{"formula": "CsMgTlCl6", "sg": "P312", "xc": "HLE16", "calculated energy gap [eV]": 2.83}
{"formula": "Zr3MnIn6", "sg": "Pm", "xc": "DFT (PBEsol)", "calculated energy gap [eV]": 0.00}
{"formula": "LaYMg4Cd2", "sg": "P4/mmm", "xc": "vdW-DF2", "calculated energy gap [eV]": 0.00}
{"formula": "Mg4RhNi", "sg": "P4/mmm", "case": "(110) surface, 4.4 Å film", "xc": "r2SCAN meta-GGA", "calculated energy gap [eV]": 0.00}
{"formula": "Nb2CN", "sg": "Imm2", "case": "(100) surface, 4.5 Å film", "xc": "DFT (PBEsol)", "calculated energy gap [eV]": 0.00}
{"formula": "Cs2BaSn2S4", "sg": "C2/m", "case": "(010) slab, film thickness 4.1 Å", "xc": "DFT (PBEsol)", "calculated energy gap [eV]": 1.41}
{"formula": "Mg4La2AuAg", "sg": "Amm2", "case": "(110) slab, film thickness 8.0 Å", "xc": "HSE06 hybrid DFT", "calculated energy gap [eV]": 0.00}
{"formula": "Mo3IrPt2", "sg": "P2/m", "xc": "r2SCAN+SOC", "calculated energy gap [eV]": 0.00}
{"formula": "ScTiIrNi", "sg": "F-43m", "xc": "HISS+SOC", "calculated energy gap [eV]": 0.00}
{"formula": "Sr2BiF2", "case": "(101) slab, ~8 Å thick, indexed on the ordered crystal's axes", "xc": "HSE06 hybrid DFT", "calculated energy gap [eV]": 0.00}
{"formula": "CaPdBi", "sg": "Pnma", "xc": "HSE06 hybrid DFT", "calculated energy gap [eV]": 0.00}
{"formula": "TiRh2Sn", "sg": "I4/mmm", "xc": "OFR2", "calculated energy gap [eV]": 0.00}
{"formula": "Ge5Si", "sg": "P21/m", "case": "(001) slab, film thickness: 9.7 Å, termination: H", "xc": "HSE06 hybrid DFT", "calculated energy gap [eV]": 1.29}
{"formula": "PtNi2", "sg": "C2/m", "case": "(100) slab, film thickness 7.7 Å", "xc": "PBEsol+DMFT", "calculated energy gap [eV]": 0.00}
{"formula": "YLu3Sc4In4O2", "sg": "Amm2", "xc": "DFT (PBEsol)", "remark": "doubtful: it relaxed to a cell whose proportions differ from the given one's by over 8%", "calculated energy gap [eV]": 0.00}
{"formula": "1T-PdSe2", "case": "2D form, 2-layer stack", "xc": "DFT-LDA", "calculated energy gap [eV]": 0.00, "experiment": "PdSe2 (puckered pentagonal layered, Pbca): band gap = 0.77 eV (few layers, film, 8 layers, 300 K, optical absorption)"}